Computed values

HfZrNbN3 (hafnium zirconium niobium nitride) [P21/m] / PET-OMat-S (machine-learned potential) / heat of formation: -1.55 eV atom⁻¹
ordered Sn0.5Si0.5 [Pmma] / LAK / DOS within ~0.2 eV of EF: 0.075 states/eV per atom
AgPbAlAs2 (silver lead aluminum arsenide) [Pmmm] / PET-OMat-S (machine-learned potential) / atomic volume: 28.0 Å³ per atom
NbWS3Se [P3m1] / GFN1-xTB (tight binding) (remark: doubtful: it relaxed to a cell whose proportions differ from the given one's by over 8%) / atomic volume: 17.0 Å³ per atom
LaLuAl2O6 [P-3m1] / GGA-PBE / calculated band gap Eg: 3.39 eV
ordered HgS0.5Se0.5 [P-4m2], +1% equibiaxial strain in (001) / PBEsol+D3 / atomic volume: 25.9 Å³ per atom
TiCoAgAl intermetallic [P4mm] / WC / heat of formation: -0.31 eV atom⁻¹
RuCoNi2Si8 (ruthenium cobalt nickel silicide) [P2/m] / PET-OMat-S (machine-learned potential) / heat of formation: -0.37 eV atom⁻¹
Co2TiAl4 intermetallic [Cm], uniaxially strained by -2.25% along [001], zero transverse strain / SCAN / DOS within ~0.2 eV of EF: 0.519 states/eV per atom
Li2Sr2Mg2O5 [P-3m1] / GGA-PBE / ε(0): 16.1
NbTe4 (niobium tetratelluride) [P4/mcc] / r²SCAN / incompressibility: 38 GPa
Hf2TiS3Se3, isolated sheet / HSE / calculated band gap Eg: 1.16 eV
TaTeSe, isolated sheet, uniaxially strained in-plane by +0.8%, normal to a shortest lattice vector / r²SCAN / WF: 5.18 eV
AlGaB2P4 [P-42m] / PBE0@PBE / calculated lowest direct band-gap energy E_dir: 2.057 eV
AgCuTa2O6 [R32] / GGA-PBEsol / heat of formation: -2.05 eV atom⁻¹
WO2F2 (tungsten difluoride dioxide) [Pmc21], +2% biaxial (100) strain at constant perpendicular cell length / rev-vdW-DF2 (remark: doubtful) / hole conductivity effective mass (directional harmonic mean): 1.905 mₑ
spinel CuRh2S4 / PET-OMat-S (machine-learned potential) / heat of formation: -0.46 eV atom⁻¹
Ge3Si3N8 [P-6] / GGA-PBE / atomic volume: 11.6 Å³ per atom
GdMn2Sb2 [P-3m1], at 6 GPa / GGA-PBE / net spin moment: 2.56 μ_B/atom
CaPbTi2O5Se [Amm2] / r²SCAN / atomic volume: 15.5 Å³ per atom
cubic BaTiO3 [Pm-3m] / GGA-PBE / atomic volume: 13.1 Å³ per atom; vs measured: volume = 12.86 Å³/atom (diffraction)
CsPbFBr2 [P4/mmm], ε_[110] = -2.25%, uniaxial / rev-vdW-DF2 / hole conductivity effective mass (directional harmonic mean): 0.218 mₑ / E_strain: 0.937 meV/atom / tension-positive uniaxial stress: -0.367 GPa
EuPt8NiAl2 intermetallic [I41/amd] / PBE+U / net spin moment: 0.56 μ_B/atom
K2MnF4 [I4/mmm] / PET-OMat-S (machine-learned potential) / atomic volume: 17.3 Å³ per atom